In the lab, ScYO3 (perovskite, Pnma) shows a density of 4.931 g/cm³ (from unit-cell volume). Calculations on ScYO3 in R3c, no. 161 with r²SCAN yield an a of 5.571 angstrom, a length of lattice vector c of 14.41 angstrom, a calculated density of 4.678 g/cm^3, a mean NN distance of 2.105 angstrom, a shortest O–X distance (X in the first shell) of 2.072 angstrom and a longest O–neighbour distance in the first coordination sphere of 2.358 angstrom.
With PBE+D3(BJ), we obtain for AlB5P6 in Amm2, no. 38 (under 1 GPa pressure) an a of 6.640 angstrom, a unit cell dimension b of 3.271 angstrom, a length of lattice vector c of 17.47 angstrom, a calculated density of 2.336 g/cm^3, a mean NN distance of 1.878 angstrom and a shortest B–X distance (X in the first shell) of 1.782 angstrom.
Calculations on Ga4PAs3 in P3m1, no. 156 with GGA-PBEsol yield an a of 3.951 angstrom, a length of lattice vector c of 13.03 angstrom, a calculated density of 5.040 g/cm^3 and a mean NN distance of 2.413 angstrom.
Calculations on FePd in R-3m, no. 166 with GGA-PBE yield an a of 2.715 angstrom, a length of lattice vector c of 13.06 angstrom, a calculated density of 9.696 g/cm^3, a mean NN distance of 2.682 angstrom and a minimum pair distance r_min around Pd sites of 2.682 angstrom.
With GGA-PBEsol, we obtain for GaAlP2 in P-4m2, no. 115 an a of 3.859 angstrom, a length of lattice vector c of 5.450 angstrom, a calculated density of 3.246 g/cm^3, a mean NN distance of 2.361 angstrom, a shortest Ga–X distance (X in the first shell) of 2.361 angstrom and a longest Ga–neighbour distance in the first coordination sphere of 2.361 angstrom.
Calculations on Hf2ZrNbO8 in Amm2, no. 38 with GGA-PBEsol yield an a of 3.560 angstrom, a unit cell dimension b of 7.124 angstrom, a length of lattice vector c of 10.21 angstrom, a calculated density of 8.585 g/cm^3, a mean NN distance of 2.057 angstrom and a shortest Zr–X distance (X in the first shell) of 2.077 angstrom.
With GGA-PBEsol, we obtain for In2Al3N5 in R3m, no. 160 (-1% equibiaxial strain in (0001)) an a of 3.225 angstrom, a length of lattice vector c of 40.66 angstrom, a calculated density of 5.178 g/cm^3, a mean NN distance of 1.927 angstrom, a shortest Al–X distance (X in the first shell) of 1.856 angstrom and a longest Al–neighbour distance in the first coordination sphere of 1.957 angstrom.
Calculations on MgZnO2 in C2/m, no. 12 with GGA-PBE yield an a of 10.07 angstrom, a unit cell dimension b of 3.038 angstrom, a length of lattice vector c of 5.249 angstrom, a calculated density of 5.109 g/cm^3 and a mean NN distance of 2.133 angstrom.
With LDA, we obtain for NaAgSe in P4/nmm, no. 129 (-0.75% equibiaxial strain in (001)) an a of 4.100 angstrom, a length of lattice vector c of 7.143 angstrom, a calculated density of 5.804 g/cm^3, a mean NN distance of 2.788 angstrom, a shortest Ag–X distance (X in the first shell) of 2.727 angstrom and a longest Ag–neighbour distance in the first coordination sphere of 3.183 angstrom.
When unstrained HfN (fcc, Fm-3m) is measured, the density is 13.84 g/cm³ (theoretical density). With GGA-PBEsol, we obtain for HfN in P63/mmc, no. 194 (ε_[0001] = +2.4%, uniaxial) an a of 3.105 angstrom, a length of lattice vector c of 5.508 angstrom, a calculated density of 13.90 g/cm^3, a mean NN distance of 2.261 angstrom, a shortest Hf–X distance (X in the first shell) of 2.261 angstrom and a longest Hf–neighbour distance in the first coordination sphere of 2.261 angstrom.
With GGA-PBEsol, we obtain for Sn3Ge in C2/m, no. 12 (ε_[100] = +0.75%, uniaxial) an a of 11.46 angstrom, a unit cell dimension b of 11.17 angstrom, a length of lattice vector c of 3.108 angstrom, a calculated density of 7.155 g/cm^3, a mean NN distance of 2.813 angstrom and a shortest Sn–X distance (X in the first shell) of 2.835 angstrom.
With GGA-PBEsol, we obtain for TaNbMo2Co8 in P3m1, no. 156 an a of 4.655 angstrom, a length of lattice vector c of 7.610 angstrom, a calculated density of 10.90 g/cm^3, a mean NN distance of 2.434 angstrom, a shortest Mo–X distance (X in the first shell) of 2.669 angstrom and a longest Mo–neighbour distance in the first coordination sphere of 2.818 angstrom.
Calculations on Pd6Ge2Si in P-6 with r²SCAN yield an a of 6.602 angstrom, a length of lattice vector c of 3.540 angstrom, a calculated density of 10.09 g/cm^3, a mean NN distance of 2.482 angstrom, a shortest Si–X distance (X in the first shell) of 2.467 angstrom and a longest Si–neighbour distance in the first coordination sphere of 2.561 angstrom.
In experiments on Ni3TeO6 (R3), a = 5.109, c = 13.767 Å (292 K, diffraction). Calculations on Ni3TeO6 in R3, no. 146 with GGA-PBEsol yield an a of 5.068 angstrom, a length of lattice vector c of 13.75 angstrom, a calculated density of 6.511 g/cm^3, a mean NN distance of 1.987 angstrom, a shortest Ni–X distance (X in the first shell) of 1.994 angstrom and a longest Ni–neighbour distance in the first coordination sphere of 2.123 angstrom.
With GGA-PBEsol, we obtain for InGaPSb in P3m1, no. 156 (under 3 GPa pressure) an a of 4.154 angstrom, a length of lattice vector c of 6.852 angstrom, a calculated density of 5.468 g/cm^3, a mean NN distance of 2.445 angstrom, a shortest In–X distance (X in the first shell) of 2.532 angstrom and a longest In–neighbour distance in the first coordination sphere of 2.769 angstrom.
With r²SCAN, we obtain for Ca3Ga8 in Immm, no. 71 an a of 4.266 angstrom, a unit cell dimension b of 4.295 angstrom, a length of lattice vector c of 25.49 angstrom, a calculated density of 4.821 g/cm^3, a mean NN distance of 2.690 angstrom and a shortest Ca–X distance (X in the first shell) of 3.230 angstrom.